First-principles data

Zn4In2As3I5 (Pmm2)
functional: r²SCAN+rVV10
volume: 31 Å³ per atom

orthorhombic BiCs4InTe3Zn (#28)
functional: hybrid DFT (HSE06)
volume: 46 Å³ per atom

orthorhombic TbB3O6 (terbium metaborate) (#60)
functional: DFT (r2SCAN)
volume: 10 Å³ per atom
observed: TbB3O6 (C2/c): volume 9.72 Å³/atom (293 K, diffraction)

monoclinic O7TiV2 (#5)
functional: r²SCAN+U
volume: 12 Å³ per atom

monoclinic CuO7Pt2Ti (#10)
functional: r²SCAN+U
volume: 11 Å³ per atom

tetragonal Mg6ZnZr2 (#139)
functional: r²SCAN+rVV10
volume: 21 Å³ per atom

zinc silicate-I
functional: DFT-PBEsol
volume: 12 Å³ per atom
observed: volume 12.42 Å³/atom (diffraction)

orthorhombic Cu4O8RaSr (#65)
functional: hybrid DFT (HSE06)
volume: 15 Å³ per atom